First-principles data

At the MACE-MPA-0 (machine-learned potential) level, GaAl₃Cu₄O₈ [P3̄m1] shows a mean atomic volume of 10.6 A^3/atom.

According to PBE0@PBE, InGaSSe [Pm] (+1.5% uniaxial strain along [100]) has a calculated electronic band gap of 1.98 eV.

At the PET-OMAD-S (machine-learned potential) level, Al₄As₃Sb [R3m] (+1% (0001) biaxial strain) shows a mean atomic volume of 24.7 A^3/atom.

At the DFT-PBEsol level, HgCdBa₂S₄ [Pmn2₁] shows an enthalpy of formation of -1.27 eV/atom.

According to DFT-PBEsol, In₄Cu₃ [I4/mmm] has an electronic density of states near the Fermi level (within about 0.2 eV) of 0.364 states/eV per atom.

According to DFT-PBE, AlCuPtNi [F4̄3m] has a unit-cell edge length a of 5.946 Å, a crystallographic density Dx of 10.88 g cm⁻³ and an average nearest-neighbor distance of 2.575 Å.

According to MS2, cubic caesium lead chloride [Pm3̄m] has a calculated electronic band gap of 2.22 eV.

According to DFT-PBEsol, Ni₂Co₂GeSi₃ [Pm] has a unit-cell edge length a of 5.217 Å, a b of 3.158 Å, a lattice constant c of 5.788 Å, a crystallographic density Dx of 6.828 g cm⁻³, an average nearest-neighbor distance of 2.270 Å and a β (conventional cell) of 90.03 deg.

According to DFT-r2SCAN, Zr3NbC4 [R-3m] (+1% biaxial strain in the (0001) plane) has a unit-cell edge length a of 3.319 Å, a lattice constant c of 32.09 Å, a crystallographic density Dx of 6.748 g cm⁻³, an average nearest-neighbor distance of 2.324 Å, a shortest C nearest-neighbour distance of 2.287 Å and a d_max from C to its first coordination shell of 2.364 Å.

According to DFT-PBE, manganese monoselenide (MnSe) [R3̄m] (-1% (0001) biaxial strain) has a mean atomic volume of 19.4 A^3/atom. In experiments on unstrained MnSe (P63mc), the volume is 24.70 Å³/atom (diffraction).

According to DFT-PBEsol, CdZn₂Mg₃S₃Se₃ [P31m] (ε = +2.4% along [0001], all other strain components zero) has a lowest zone-centre optic mode frequency (negative when imaginary) of 63.66 cm^-1, a mean high-frequency relative permittivity of 5.601 and a static refractive index n(0) averaged over directions of 2.367.

According to DFT-PBE, AlInCu₂O₄ [P3̄m1] (uniaxial [11̄00] strain of +1.2%) has a unit-cell edge length a of 3.135 Å, a lattice constant c of 11.62 Å, a crystallographic density Dx of 5.635 g cm⁻³, an average nearest-neighbor distance of 1.915 Å, a shortest O nearest-neighbour distance of 1.858 Å and a d_max from O to its first coordination shell of 2.038 Å.

According to DFT-PBE, VTaC₂ [P6̄m2] (remark: doubtful) has an average band velocity magnitude at EF of 3.618 10⁵ m/s.

According to PBE+D3(BJ), beta-GaSe [P63/mmc] has a lowest zone-centre optic mode frequency (negative when imaginary) of 19.07 cm^-1.

At the EAM (force field) level, Cu₂TiZr [P4mm] shows a mean atomic volume of 15.3 A^3/atom.

At the GLLB-SC level, AlGaSc₂O₆ [P6̄m2] shows an average electron effective mass of 0.64 mₑ.

At the DFT-r2SCAN level, NiTaH [Amm2] (remark: doubtful: it includes the strain energy of another functional's geometry) shows an enthalpy of formation of -0.01 eV/atom.

According to DFT-PBEsol, Ti₇HfSi₈ [Pm] has a mean atomic volume of 14.8 A^3/atom.

According to DFT-r2SCAN, delta-Ga₃Ni₅ (uniaxial [001] strain of -2%) has an electronic density of states near the Fermi level (within about 0.2 eV) of 0.422 states/eV per atom, an energy relative to the unstrained structure of 2.029 meV per atom and a tension-positive uniaxial stress of -3.020 GPa.

At the DFT-PBEsol level, SnGe₃ [R3m] (+2% (112̄0) biaxial strain) shows a mean atomic volume of 26.5 A^3/atom.

At the DFT-PBE level, Sn₂CuCoNb₂ [P3m1] (uniaxial [11̄00] strain of +1.5%) shows a mean atomic volume of 17.5 A^3/atom.

At the DFT-PBEsol level, ZrHfBa₂O₆ [Fm3̄m] shows an enthalpy of formation of -3.41 eV/atom.

According to DFT (LDA), WRuO₅ [Amm2] (+1.5% (100) biaxial strain) has a calculated electronic band gap of 0.00 eV.

According to DFT-PBE, B2 ruthenium monoaluminide [Pm3̄m] (uniaxial [001] strain of -0.8%) has a calculated electronic band gap of 0.00 eV. Experimentally, unstrained RuAl (Pm-3m) has a band gap of 0 eV (metallic, no gap).